With SCAN+rVV10, we obtain for a neutral Ge vacancy defect (site 2 of 2) in monoclinic ordered Hf0.5Ti0.5GeO4 in P2 (24-atom simulation cell) a total spin moment m_s of the cell of 4 μ_B and a maximum local spin moment of 0.721 μ_B.
With LDA, we obtain for tetragonal ScCoC2 (100) in P4/nmm (11.6 Å thick film) a density of electronic states g(E) within roughly 0.2 eV on either side of the Fermi level of 0.289 states/eV per atom.
Calculations on substitutional Zr on the Sc site (site 2 of 2) in orthorhombic Sc2AlN3 in Pmmn (1/16 substitution) with LDA yield a calculated largest gap near E_F of 0.272 eV and a calculated energy separation between the highest filled and lowest empty states of 0.000 eV.
With r²SCAN, we obtain for Si35C34O in P3 a unit cell dimension a of 8.133 Å and a cell parameter along the c axis of 12.65 Å.
Calculations on substitutional Au on the Mg site in MgGeO3 ilmenite (1/8 substitution) with HSE06 yield a calculated largest gap near E_F of 1.846 eV, a calculated energy separation between the highest filled and lowest empty states of 1.522 eV, a total spin moment m_s of the cell of 1 μ_B and a maximum local spin moment of 0.596 μ_B. Measurements on undoped MgGeO3 (Pbca) find an optical gap of 5.68 eV (polycrystal, 295 K, diffuse reflectance).
With r²SCAN, we obtain for tetragonal SrCu2Si2 (100) in I4/mmm (6.2 Å thick film) a surface formation energy of 1.19 J/m^2.
With HSE06, we obtain for tetragonal Hf2CN (110) in P4/nmm (4.6 Å thick film) (remark: doubtful: it includes the strain energy of another functional's geometry) a surface formation energy of 1.86 J/m^2.
Calculations on S substituting for O (site 1 of 3) in LaScGeO5 in C2/c (3.33% S) with HSE06 yield a unit cell dimension a of 6.852 Å, a b of 9.334 Å, a cell parameter along the c axis of 7.535 Å, a mean dopant–neighbour distance over the 3 closest atoms of 2.482 Å and a volumetric strain based on volume per atom of 2.819 %.